TiO2-II, at 6 GPa | r2SCAN meta-GGA | lattice constant a: 4.512 Å | lattice constant b: 5.458 Å | lattice constant c: 4.858 Å | density: 4.434 g/cm³ | mean distance to the nearest neighbour: 1.860 Å; vs measured: TiO2 (Pbcn): a = 4.531, b = 5.501, c = 4.906 Å (powder, on the paper's own axes); TiO2 (columbite TiO2-II, Pbcn) at ambient pressure: density = 4.33 g/cm³
Mn3CuScO8 in #186 | PBE+U | lattice constant a: 5.888 Å | lattice constant c: 9.518 Å
HfGeSi4N8 in #160 | DFT-LDA | lattice constant a: 5.656 Å | lattice constant c: 14.06 Å | density: 6.083 g/cm³ | mean distance to the nearest neighbour: 1.852 Å
ordered Hf0.5Zr0.5O2 in #7 | DFT (PBE) | lattice constant a: 5.105 Å | lattice constant b: 5.075 Å | lattice constant c: 5.295 Å | density: 8.079 g/cm³ | mean distance to the nearest neighbour: 2.072 Å | β of the conventional cell: 90.20 °
AlMn2B2 MAB phase, -2.4% uniaxial strain along [100] | DFT (PBE) | lattice constant a: 2.824 Å | lattice constant b: 11.21 Å | lattice constant c: 2.845 Å | density: 5.842 g/cm³ | mean distance to the nearest neighbour: 1.997 Å | shortest distance from B to its first shell of neighbours: 1.733 Å; vs measured: AlMn2B2 (Cmmm): a = 2.92, b = 11.061, c = 2.896 Å (powder XRD, on the paper's own axes)
IrSrBaO4 in #107 | DFT (PBEsol) | lattice constant a: 3.945 Å | lattice constant c: 12.89 Å | density: 7.965 g/cm³ | mean distance to the nearest neighbour: 2.152 Å | shortest distance from Ba to its first shell of neighbours: 2.505 Å | longest distance from Ba to its first shell of neighbours: 2.838 Å
NbZrHf2O8 in #25 | DFT (PBE) | lattice constant a: 3.591 Å | lattice constant b: 3.592 Å | lattice constant c: 10.40 Å | density: 8.281 g/cm³ | mean distance to the nearest neighbour: 2.061 Å
δ-WN in P-6m2, -1.5% biaxial strain in the (11-20) plane | DFT (PBEsol) | lattice constant a: 2.823 Å | lattice constant c: 2.835 Å | density: 16.57 g/cm³ | mean distance to the nearest neighbour: 2.158 Å | shortest distance from W to its first shell of neighbours: 2.158 Å | longest distance from W to its first shell of neighbours: 2.173 Å; vs measured: unstrained WN (hexagonal, P-6m2): density = 15940 kg/m³; unstrained WN (simple hexagonal, P-6m2): a = 2.893, c = 2.826 Å (298 K)
spinel Si3N4 | DFT (PBE) | lattice constant a: 7.788 Å | density: 3.946 g/cm³ | mean distance to the nearest neighbour: 1.816 Å | shortest distance from N to its first shell of neighbours: 1.786 Å | longest distance from N to its first shell of neighbours: 1.891 Å; vs measured: a = 7.735 Å (cubic spinel (c-Si3N4), 300 K, synchrotron x-ray powder diffraction), density = 3.93 g/cm³ (γ, powder, X-ray density, X-ray diffraction)
ZrHf5N6 in #187, -1% biaxial strain in the (0001) plane | r2SCAN meta-GGA | lattice constant a: 3.111 Å | lattice constant c: 16.35 Å | density: 12.94 g/cm³ | mean distance to the nearest neighbour: 2.249 Å | shortest distance from N to its first shell of neighbours: 2.240 Å | longest distance from N to its first shell of neighbours: 2.280 Å
AlB3N4 in #6, +1% uniaxial strain along [100] | rev-vdW-DF2 | lattice constant a: 4.516 Å | lattice constant b: 2.628 Å | lattice constant c: 5.224 Å | density: 3.125 g/cm³ | mean distance to the nearest neighbour: 1.546 Å | shortest distance from Al to its first shell of neighbours: 1.822 Å
PdTe2 in #164, at 3 GPa | DFT (PBE) | lattice constant a: 4.049 Å | lattice constant c: 5.056 Å | density: 8.364 g/cm³ | mean distance to the nearest neighbour: 2.709 Å | shortest distance from Pd to its first shell of neighbours: 2.709 Å | longest distance from Pd to its first shell of neighbours: 2.709 Å; vs measured: PdTe2 (Cd(OH)2 (C6) type, P-3m1) at ambient pressure: a = 4.035, c = 5.129 Å (single crystal, X-ray diffraction), density = 8.3 g/cm³ (single crystal, X-ray density)